Calculated properties

When a 2D sheet of S8Sn3Zr (-2.4% in-plane biaxial strain) is calculated with PBEsol, the electron affinity χ is 5.78 eV. When Zr4CN2 (I4/mmm) is calculated with LDA, the mean atomic volume is 13.6 A^3/atom. We ran non-SCC DFTB+LJ (tight binding) on a 2D sheet of moly disulfide (MoS2) (uniaxially strained in-plane by +0.5%, normal to a shortest lattice vector) and found that its E_strain is 0.337 meV/atom and its 2D uniaxial stress σ (positive in tension) is 0.709 N/m. When lithium hexafluoromanganate(IV) (Li2MnF6) (P-31c) (antiferromagnetic order between adjacent (0001) planes) is calculated with PBE, the mean atomic volume is 10.8 A^3/atom. When Li2MnF6 (P-3m1) is measured, the volume is 10.44 Å³/atom (diffraction). When orthorhombic silver aluminium oxide (biaxially strained by -1.2% in the (010) plane) is calculated with PBEsol, the softest optical mode frequency at q = 0 (negative if unstable) is 46.91 cm⁻¹. When ordered Zr0.5Hf0.5Se2 (P-4m2) is calculated with PW91, the ΔH_f is -1.08 eV per atom. We ran SevenNet-l3i5 (machine-learned potential) on cadmium pyrotantalate (Cd2Ta2O7) (Fd-3m) (biaxially strained by +3% in the (110) plane) and found that its mean atomic volume is 13.7 A^3/atom. Experimentally, unstrained Cd2Ta2O7 (Fd-3m) has a volume of 12.71 Å³/atom (diffraction). We ran PBE on AlIn5N2Sb4 (P3m1) and found that its mean atomic volume is 28.0 A^3/atom. We ran PBE on MnV (Pm-3m) and found that its electronic density of states near the Fermi level (within about 0.2 eV) is 0.359 states/eV per atom, its average band velocity magnitude at E_F is 5.097 10⁵ m/s, its Hill-averaged shear modulus G_H is 121.7 GPa, its Young's modulus (Voigt–Reuss–Hill average) is 312.8 GPa, its elastic modulus C11 is 491.3 GPa and its elastic modulus C12 is 119.1 GPa. When CsNaF2 (R-3m) (+1% biaxial strain in the (0001) plane) is calculated with PBE, the softest optical mode frequency at q = 0 (negative if unstable) is 65.57 cm⁻¹, the mean high-frequency relative permittivity is 2.222, the directionally averaged long-wavelength refractive index is 1.491 and the linear birefringence (e-ray index minus o-ray index) is -0.027. When HfGeO4 (I-4m2) is calculated with PBE, the bulk modulus B is 176 GPa. Measurements on HfGeO4 (I41/a) find a bulk modulus of 242 GPa. When KMgSb (P4/nmm) is calculated with PBEsol, the elastic modulus C33 is 38.21 GPa, the elastic modulus C44 is 11.49 GPa, the Poisson's ratio ν_H in the Hill approximation is 0.243, the longitudinal wave velocity of the polycrystalline aggregate is 3.713 km/s, the polycrystalline transverse sound velocity is 2.165 km/s and the Debye characteristic temperature from elastic data is 227.5 K. When CuGaI4 (I-4) (biaxially strained by +0.75% in the (001) plane) is calculated with HSEsol, the theoretical energy gap is 2.79 eV. When TiWGe (P-62m) (+1% biaxial strain in the (11-20) plane) is calculated with WC, the electronic density of states near the Fermi level (within about 0.2 eV) is 0.890 states/eV per atom. We ran PBE+D3(BJ) on GeO6Si2 (C222) and found that its theoretical smallest valence-to-conduction band gap at the same k-point is 4.531 eV. When O4VW (P-42_1m) is calculated with MACE-MPA-0 (machine-learned potential) (remark: doubtful: it relaxed to a cell whose proportions differ from the given one's by over 8%), the bulk modulus B is 183 GPa.